We ran GGA-PBE on rhombohedral Rb2PbSeSO6 [R-3m] (lattice fixed to that of Rb2CdSeSO6) (remark: doubtful) and found that its mh* (harmonic average over directions) is 4.901 mₑ.
We ran AM05 on tetragonal PbAl2TiO6 [I-42m] (under 20 GPa pressure) (remark: doubtful) and found that its average electron effective mass is 1.32 mₑ.
When monoclinic ordered Si0.5Ge0.5 [C2/m] ((100) in-plane biaxial strain of -0.75%) is calculated with GGA-PBEsol, the mh* (harmonic average over directions) is 0.129 mₑ.
When hexagonal Ca6MnN5 [P63/mcm] (ferromagnetic) is calculated with GGA-PBEsol, the a-axis length is 6.155 Å, the c lattice constant is 12.20 Å, the density ρ is 3.033 g/cm3 and the avg. NN distance rNN is 2.176 Å. Experimentally, Ca6MnN5 (P63/mcm) has a = 6.227, c = 12.312 Å (powder X-ray diffraction).
When rhombohedral carbon (C) [R-3m] (initial structure: R-3m, variant 1) is calculated with r²SCAN+rVV10, the energy per atom referenced to the P63/mmc structure is 5.80 meV atom⁻¹.
When orthorhombic MgB2CGe [Pmn21] is calculated with PET-OMat-S (machine-learned potential), the cell volume per atom is 12.7 A^3/atom.
When KBr [Pm-3m] is calculated with r²SCAN, the bulk elastic modulus is 19 GPa. Experiment gives KBr (Pm-3m) a bulk modulus of 17 GPa (CsCl structure, high-pressure phase, equation-of-state fit extrapolated to zero pressure, high-pressure X-ray diffraction).
When cubic perovskite LAO is calculated with HSE, the computed electronic band gap is 4.85 eV. Measurements on LaAlO3 (perovskite) find a band gap of 5.6 eV (d-state bandgap).
We ran GGA-PBEsol on cubic manganese monogermanide (MnGe) [P213] ((001) plane strained biaxially by +1.5%, remaining dimensions unchanged) and found that its avg. NN distance rNN is 2.405 Å, its shortest bond length from Ge to its first coordination sphere is 2.405 Å and its longest Ge bond length in the first coordination shell is 2.938 Å.
We ran DFT-LDA on orthorhombic zirconium germanate (ZrGeO4) [Pmmn] and found that its average electron effective mass is 0.29 mₑ.
When Sr2HfTiO6 [Amm2] (+1.5% biaxial strain in the (001) plane) is calculated with r²SCAN (remark: doubtful), the shortest bond length from Ti to its first coordination sphere is 1.860 Å.
When trigonal rhodium diselenide (RhSe2) [P-3m1] is calculated with optB86b-vdW (remark: doubtful: it includes the strain energy of another functional's geometry), the ΔEf is -0.38 eV atom⁻¹.
When a two-dimensional structure of Ga4Te2SeS is calculated with GGA-PBE (remark: doubtful), the ionization energy is 5.54 eV.
We ran GGA-PBE on SrMnCu9P4 [C2/m] and found that its ΔEf is -0.24 eV atom⁻¹.
When Co3NiSi8 [R-3m] (+1% uniaxial strain along [11-20]) is calculated with GGA-PBE, the computed electronic band gap is 0.00 eV.
When cubic aluminum nitride (AlN) [F-43m] (+2.4% [111] uniaxial strain) is calculated with MACE-MPA-0 (machine-learned potential), the cell volume per atom is 10.9 A^3/atom. Experimentally, unstrained AlN (P63mc) has a volume of 10.43 Å³/atom (diffraction).
When HfWTe8 [P422] is calculated with MACE-MPA-0 (machine-learned potential), the cell volume per atom is 30.1 A^3/atom.
We ran PET-MAD-S 1.6+D3(BJ) (machine-learned potential) on rhombohedral CaZnAsI [R3m] (remark: doubtful: it relaxed to a cell whose proportions differ from the given one's by over 8%) and found that its arithmetic mean of the Voigt and Reuss shear moduli is 13.28 GPa, its Young's modulus (Voigt–Reuss–Hill average) is 34.59 GPa, its stiffness matrix element C11 is 92.06 GPa, its stiffness matrix element C12 is 22.74 GPa, its stiffness matrix element C13 is 7.06 GPa and its stiffness matrix element C33 is 36.57 GPa.
When rhombohedral ordered Sn0.5Si0.5O2 [R-3m] is calculated with SevenNet-l3i5+D3(BJ) (machine-learned potential), the ΔEf is -1.82 eV atom⁻¹.
We ran RPBE on tetragonal MgAlCH [P4/mmm] (+0.75% [110] uniaxial strain) and found that its wavenumber of the lowest-lying optical phonon at the Brillouin zone centre (negative if imaginary) is 189.9 cm-1.
We ran DFT-LDA on hexagonal indium monosulfide (InS) [P63/mmc] (lattice fixed to that of InSe) and found that its average electron effective mass is 0.09 mₑ. In the lab, unstrained InS (orthorhombic, Pnnm) shows an electron mass of 0.4 m_e.
We ran r²SCAN on hexagonal Mg2ZnO3 [P-6m2] and found that its ΔEf is -2.52 eV atom⁻¹.
When monoclinic W3TaO8 [P2/m] is calculated with PET-OMAD-S (machine-learned potential), the arithmetic mean of the Voigt and Reuss shear moduli is 126.5 GPa and the Young's modulus (Voigt–Reuss–Hill average) is 330.0 GPa.
When cubic GeTe [Fm-3m] is calculated with GGA-PBE, the computed electronic band gap is 0.39 eV. As measured, GeTe (amorphous) has an optical gap of 0.7 eV (amorphous).